First-principles data

| compound | space group | system | method | remark | result | experiment |
|---|---|---|---|---|---|---|
| LiNa2B3O6 | C2/c, #15 | - | r²SCAN | - | formation energy -2.44 eV per atom | - |
| TaTiScO6 | C2/m, #12 | - | GGA-PBEsol | without LO-TO splitting | highest zone-center phonon 825 cm⁻¹ | - |
| HfMnB4 | Cmmm | - | time-dependent LDA | - | main peak of electron energy loss by TDDFT 24.0 eV | - |
| delafossite TaCuN2 | - | - | r²SCAN+rVV10, averaged at 300 K | - | mean hole mass 0.40 mₑ | - |
| CaN8 | I4/mmm, #139 | - | r²SCAN | - | highest vibration at Γ, without the longitudinal shift 2229 cm⁻¹; lowest optical vibration 79 cm⁻¹; root-mean-square frequency of the vibrations 825 cm⁻¹ | - |
| LaSrNaI6 | P-31c, #163 | temperature: 300 | Boltzmann equation in PET-MAD, on a structure that the potential relaxed and DFT didn't | - | mean lattice thermal conductivity at 300 K by the Boltzmann equation in a learned potential 0.40 W/(m K); lattice thermal conductivity in its best direction at 300 K by the Boltzmann equation in a learned potential 0.41 W/(m K); lattice thermal conductivity in its worst direction at 300 K by the Boltzmann equation in a learned potential 0.40 W/(m K); ratio of the best direction's lattice thermal conductivity to the worst's at 300 K by the Boltzmann equation in a learned potential 1.03; mean lattice thermal conductivity with one isotope of each element at 300 K by the Boltzmann equation in a learned potential 0.40 W/(m K); mean width of the phonons, as a share of their frequency, at 300 K by the Boltzmann equation in a learned potential 6.5 % | - |
| Rh6MgBa4Sb6 | Im-3m, #229 | - | a learned potential, quasi-harmonic to first order, on a structure that the potential relaxed and DFT didn't | - | thermal expansion along c at 300 K by a learned potential 12.3 10⁻⁶/K | - |
| Zr2KTe3 | P-6m2, #187 | - | r²SCAN | - | density 5.73 g/cm³; energy above competing phases 72 meV/atom; cohesive energy 4.24 eV/atom; states at Fermi level 0.35 per eV per atom | - |
| Sc3Be4B4 | I4/mmm | - | GGA-PBEsol | - | density 3.18 g/cm³; states at Fermi level 0.30 per eV per atom | - |
| HgCaBr4 | C2/m, #12 | - | r²SCAN+rVV10 | - | formation energy -1.40 eV per atom | - |
| yavapaiite-type BaGe(PO4)2 | C2/m | - | LDA | - | volume 12.5 Å³ per atom | volume 12.95 Å³/atom (293 K, diffraction) |
| Ga2Ca3Ge | Cmcm, #63 | - | r²SCAN+rVV10 | - | share of sunlight that a flat surface absorbs 53 %; plasmonic quality −ε1/ε2 at 633 nm 0.00; reflectance at 633 nm 46 %; transmittance of daylight through a film 10 nm thick 28 %; contrast of the reflectance between polarisations at 633 nm 13 points | - |
| IrLaP | I41md, #109 | - | GGA-PBEsol | - | logarithmic mean energy of the phonons that couple 12.0 meV; London penetration depth without defects 87 nm; coherence length without defects 44 nm; spread of the superconducting gap over the Fermi surface 37 %; product of λ and the phonons' mean square energy 240 meV² | - |
| KNi2Sn2 | I4/mmm | - | a learned potential, on a structure that the potential relaxed and DFT didn't | - | volume by a learned potential, on a structure that it relaxed and DFT didn't 22.43 Å³ per atom; formation energy by a learned potential, on a structure that it relaxed and DFT didn't -0.088 eV per atom; energy above rivals by a learned potential, on a structure that it relaxed and DFT didn't 223 meV per atom | - |
| RhK3As | P4/nmm, #129 | - | r²SCAN | - | formation energy -0.34 eV per atom | - |
| BaZn2P2 | I4/mmm | - | r²SCAN, of the electrons alone, at long wavelengths | - | refractive index 3.260; birefringence 0.262 | - |